First-principles data

compound; space group; system; functional; remark; result; experiment
Ca2TiRuO6; P4/mmm; at the lattice parameters of Sr2TiRuO6; r²SCAN; -; magnetic moment 0.20 μB per atom; -
Ti2CSi; R-3m; (10-10) in-plane biaxial strain of -0.75%; PBEsol; -; "electronic density of states near the Fermi level (within about 0.2 eV) 0.454 states/eV per atom; average band velocity magnitude at E_F 4.177 10⁵ m/s; energy relative to the unstrained structure 1.506 meV per atom; mean in-plane stress (negative in compression) -2.692 GPa"; -
SnPtS4; P-3m1; -; r²SCAN+rVV10; -; reciprocal of the direction-averaged inverse hole effective mass 1.172 m_e; -
GeBi4Te7; P-3m1; -0.75% uniaxial strain along [1-100]; HSE06@PBE; -; calculated smallest valence-to-conduction band gap at the same k-point 0.692 eV; unstrained GeBi4Te7 (P-3m1): band gap = 0.21 eV (powder, temperature dependence of resistivity in the intrinsic region)
WMoSe6; P4mm; -; PBE; doubtful: it includes the strain energy of another functional's geometry; E_f 0.12 eV/atom; -
WGa2; P63/mmc; -; PBEsol; -; V/N 16.6 Å³ per atom; -
Li2MnSiO4; Fmm2; -; PBEsol; -; "unit-cell parameter a 6.238 Å; length of lattice vector b 6.248 Å; unit cell dimension c 8.500 Å; ρ 3.226 g/cm^3; average nearest-neighbor distance 1.774 Å"; -
KRb3Ni2O4; Amm2; (001) in-plane biaxial strain of -1.2%; PBE; -; "max. atomic spin moment m_s 1.181 μ_B; energy relative to the unstrained structure 0.889 meV per atom; mean in-plane stress (negative in compression) -0.520 GPa"; -